Calculated properties

Ir₃Pd intermetallic (Pm-3m) by PET-OMat-S (machine-learned potential) → formation energy 0.2 eV/atom
In₄AlP₃SbAs (Pm) by PET-MAD-S 1.6 (machine-learned potential) → formation energy -0.3 eV/atom
IrNiGaBi (Pmn21) by PET-OMat-S (machine-learned potential) → formation energy -0.1 eV/atom
HfReSi (P-62m) by MACE-MPA-0 (machine-learned potential) → formation energy -0.8 eV/atom
GaAl5As5P (Cm) by PBE → formation energy -0.2 eV/atom
niobium tungsten selenide (NbWSe₄) (C2/m), two-dimensional structure, 1L by rev-vdW-DF2 → formation energy -0.6 eV/atom
tantalum niobium palladium sulfide (TaNbPdS₆), two-dimensional structure by SevenNet-0 (machine-learned potential) → formation energy -0.8 eV/atom
RbBSe₃ (P2₁/c) by r2SCAN → formation energy -0.7 eV/atom
zirconium titanium nitride (ZrTiN₂) (P4/mmm) by PBEsol (remark: doubtful: it includes the strain energy of another functional's geometry) → formation energy -1.9 eV/atom
FeSi-type AlPt by revPBE (remark: doubtful: it includes the strain energy of another functional's geometry) → formation energy -1.0 eV/atom; vs experiment: formation enthalpy = -47.95 kcal/mol (298 K)
SrPbGe₂O₆ (P4/mmm) by revTPSS (remark: doubtful: it includes the strain energy of another functional's geometry) → formation energy -1.9 eV/atom
B20 NiSi (P2₁3) by AM05 (remark: doubtful: it includes the strain energy of another functional's geometry) → formation energy -0.6 eV/atom; vs experiment: NiSi (Pnma): formation enthalpy = -86.3 kJ/mol
BCT-ZnO by MACE-MPA-0 (machine-learned potential) → formation energy -1.5 eV/atom; vs experiment: ZnO (zincite, P63mc): formation enthalpy = -348.3 kJ/mol (298 K)
tin germanide (SnGe) (P6₃mc) by r2SCAN → formation energy 0.0 eV/atom
PbSiAs₂ (R3m) by PBE+D3(BJ) → formation energy 0.2 eV/atom
antifluorite Rb₂Se (Fm-3m) by MACE-MPA-0 (machine-learned potential) → formation energy -1.1 eV/atom